PBEsol run on GaCr (Cmcm) (remark: without LO-TO splitting) finished: highest optical phonon frequency at Γ = 304 1/cm
HSE03 run on Li3Ru (P63/mmc) (remark: doubtful) finished: atomic volume = 14.0 Å³ per atom
PBEsol run on Mg2Cd3Se5 (I-4m2), +1% biaxial strain in the (001) plane (remark: doubtful) finished: static k value = 9.3
r²SCAN+rVV10 run on PbSiO₄ (P2/c) finished: calculated direct gap Eg,dir = 1.435 eV
PBEsol run on wurtzite GaN (P6₃mc), under biaxial strain of +2% in the (101̄0) plane finished: atomic volume = 11.7 Å³ per atom; vs observed: unstrained GaN (P63mc): volume 11.52 Å³/atom (diffraction)
r2SCAN run on ordered RuCuZn₁.₅Cd₀.₅ (Fmmm) (remark: without LO-TO splitting) finished: highest optical phonon frequency at Γ = 286 1/cm
LDA run on SnAl₃Ca₂Ge₄ (Cm) finished: N(E) within ~0.4 eV of EF = 0.222 states/eV per atom
r²SCAN+rVV10 run on MoSnSe₄ (Cm) finished: atomic volume = 23.3 Å³ per atom
PBEsol run on Hf3Si3N8 (R-3m) finished: conduction-band effective mass = 0.48 m_e
vdW-DF run on Pb3HgS4 (P4/mmm) finished: formation energy from the elements = -0.63 eV per atom
PET-OMat-S (machine-learned potential) run on PtCa₄ (Pm3̄m) finished: formation energy from the elements = -0.45 eV per atom
LDA run on AlSiCN (P3m1), under biaxial strain of +1.5% in the (112̄0) plane finished: calculated Eg = 3.10 eV
PBEsol run on Pb2Zn2SSe3 (Pm) finished: atomic volume = 23.1 Å³ per atom
PBEsol run on MgCaSbH (P4/nmm) finished: elastic constant C44 = 30.87 GPa, isotropic Poisson ratio (VRH) = 0.225, polycrystalline longitudinal sound velocity = 4.590 km s⁻¹, transverse sound velocity vt of the polycrystalline aggregate = 2.734 km s⁻¹, Debye temperature from elastic wave velocities = 330.6 K
PBEsol run on SnSiO₃ (R3̄) finished: B0 = 49 GPa
PBEsol run on Ir₃TiO₈ (R3̄) finished: resistivity ρ at 300 K = 47.3 μΩ-cm